Simulation summary

orthorhombic ordered GeS0.5Se0.5 [Pmn21]
functional: rev-vdW-DF2
conduction-band effective mass: 0.28 m₀

cubic STO [Pm-3m], using the SrZrO3 cell parameters
functional: DFT (LDA)
conduction-band effective mass: 0.61 m₀
experiment: unstrained SrTiO3 (I4/mcm): electron mass 1.5 m_e (single crystal, quantum oscillations)

tetragonal BaSnO2 [P4mm]
functional: rev-vdW-DF2
conduction-band effective mass: 0.42 m₀

K3TeF [Pm-3m], -2.4% biaxial strain in the (001) plane
functional: PBE+D3(BJ)
conduction-band effective mass: 0.28 m₀

B3N2P [Cm], -1.2% uniaxial strain along [010]
functional: GFN1-xTB (tight binding)
remark: doubtful
conduction-band effective mass: 2.45 m₀

monoclinic MgZn2O3 [Cc], -3% uniaxial strain parallel to [001]
functional: optB88-vdW
conduction-band effective mass: 0.25 m₀

monoclinic ordered Hf0.25Zr0.5Ti0.25O2 [Cm], 8 GPa
functional: DFT-PBE
conduction-band effective mass: 0.91 m₀

orthorhombic GeTi2O6 [C222]
functional: DFT-PBEsol
remark: doubtful
conduction-band effective mass: 1.56 m₀

trigonal ordered Mg0.25Zn0.75O [P3m1], +3% biaxial strain in (0001), no Poisson relaxation
functional: DFT-PBE
conduction-band effective mass: 0.19 m₀

tetragonal Ba2SrZr3O9 [P4mm], using the Ba2SrTi3O9 cell parameters
functional: DFT-PBE
conduction-band effective mass: 0.57 m₀

SiO2 [I4/mmm]
functional: GLLB-SC
conduction-band effective mass: 0.63 m₀
experiment: SiO2 (amorphous): electron mass 0.5 m_e (film, tunnelling effective mass, thermally grown thin oxide, Fowler-Nordheim tunnelling)

monoclinic ZnAl2ZrN4 [Pm], 9 GPa
functional: RPBE
conduction-band effective mass: 0.38 m₀

HfTi3O8 [Cm], at 10 GPa
functional: DFT-PBE
conduction-band effective mass: 2.25 m₀

tetragonal InPS4 [I-4], +3% uniaxial strain parallel to [100]
functional: RPBE
remark: doubtful
conduction-band effective mass: 0.48 m₀

Li2SnF6 [P-31m], +1% uniaxial strain along [11-20]
functional: DFT-PBEsol
conduction-band effective mass: 0.79 m₀

InAlPAs [Pmm2], -1% uniaxial strain along [100]
functional: MS2
conduction-band effective mass: 0.30 m₀

NaLi3H8N4 [C2], at 3 GPa
functional: DFT-PBE
conduction-band effective mass: 0.53 m₀

orthorhombic chromium trioxide [Ama2], -3.6% biaxial strain in (001), no Poisson relaxation
functional: vdW-DF2
remark: doubtful: the k-points may have missed a band edge, or a crossing of bands
conduction-band effective mass: 4.55 m₀

orthorhombic B5P2As2Sb [Imm2]
functional: DFT-r2SCAN
conduction-band effective mass: 0.33 m₀

monoclinic ZrSi2N4 [P21/m], using the GeSi2N4 cell parameters
functional: DFT-PBEsol
conduction-band effective mass: 1.02 m₀

WMoTe4 [Cc]
functional: optB88-vdW
remark: doubtful
conduction-band effective mass: 0.60 m₀

tetragonal zinc tetraphosphide [P41212]
functional: DFT-PBEsol
conduction-band effective mass: 0.54 m₀

tetragonal ZnSnO2 [P4mm]
functional: rev-vdW-DF2
conduction-band effective mass: 0.34 m₀

monoclinic ordered Mg0.6Zn0.4O [C2/m]
functional: DFT-PBE
conduction-band effective mass: 0.29 m₀